Crystal & Space group & Case & Theory & Remark & Result & experimental value \\
\hline
body-centered cubic gold & - & - & RPBE+D3 & - & volume 18.6 Å³ per atom & Au (Fm-3m): volume = 16.96 Å³/atom (diffraction) \\
Zr2WVO8 & Cmmm & - & DFT-r2SCAN & - & unit-cell edge length a 6.720 Å; unit-cell edge length b 6.797 Å; c 6.327 Å; ρ$_{calc}$ 6.265 g/cm3; mean nearest-neighbour (NN) spacing 1.977 Å; shortest V–neighbor distance in the first coordination shell 2.035 Å & - \\
C15 HfW$_2$ & Fd-3m & - & DFT-PBEsol & - & mean density of states in a window of roughly ±0.2 eV centred on E$_F$ 0.434 states/eV per atom & - \\
Fe5Ni3Pt2 & R-3m & - & RPBE & doubtful: it includes the strain energy of another functional's geometry & ΔH$_f$ 0.00 eV atom⁻¹ & - \\
NaLaTi2O6 & I-42m & -2.4% biaxial strain in the (100) plane & DFT-PBE & - & volume 11.4 Å³ per atom & - \\
MgHgZn$_2$S$_4$ & P3m1 & P3m1 order with 20% unlike pairs & DFT-PBE & - & volume 22.5 Å³ per atom & - \\
indium gallium aluminum antimonide (InGaAl₂Sb₄) & Cm & - & DFT-PBEsol & - & hole effective mass m$_h$* harmonically averaged over directions 0.081 m_0 & - \\
elpasolite Cs2KInF6 & Fm-3m & +3% shear strain between [110] and [001] & HSE06@PBE & - & calculated smallest valence-to-conduction band gap at the same k-point 7.676 eV & - \\
Mn$_2$ZrPbO$_6$ & R3 & - & DFT-PBEsol & - & ρ$_{calc}$ 7.142 g/cm3; mean nearest-neighbour (NN) spacing 2.001 Å; unit-cell edge length a 5.322 Å; c 14.34 Å; average nearest-neighbor distance at the 6-coordinate Pb site 2.521 Å & - \\
InN (indium nitride) & P-6m2 & started as P-6m2 & PBE+D3(BJ) & - & energy relative to wurtzite 353.4 meV per atom & - \\
rhombohedral germanium selenide & - & - & GW (G0W0@PBE) & - & calculated smallest valence-to-conduction band gap at the same k-point 0.479 eV & GeSe (Pnma): smallest direct gap = 1.15 eV (single crystal, room-temperature absorption) \\
YGa$_2$AlN$_4$ & P-42m & - & DFT-PBEsol & - & Hill-averaged shear modulus G$_H$ 56.40 GPa; modulus of elasticity (Hill average) 151.7 GPa; elastic stiffness constant C$_{11}$ 217.2 GPa; elastic stiffness constant C$_{12}$ 140.6 GPa; elastic stiffness constant C$_{13}$ 136.6 GPa & - \\
NaGaSeTe & P-6m2 & on the lattice of InGaSeTe & PBE+D3(BJ) & - & mean density of states in a window of roughly ±0.2 eV centred on E$_F$ 0.817 states/eV per atom & - \\
ZrMo$_5$N$_6$ & C2/m & +1.6% biaxial strain in the (001) plane & DFT-r2SCAN & - & volume 10.6 Å³ per atom & - \\
Sr$_2$ZrTiO$_6$ & P4mm & - & PBE0 & - & calculated energy gap 4.19 eV & - \\
LaLuO3 & P3m1 & -1.6% uniaxial strain along [0001] & PBE+D3(BJ) & - & volume 14.5 Å³ per atom & - \\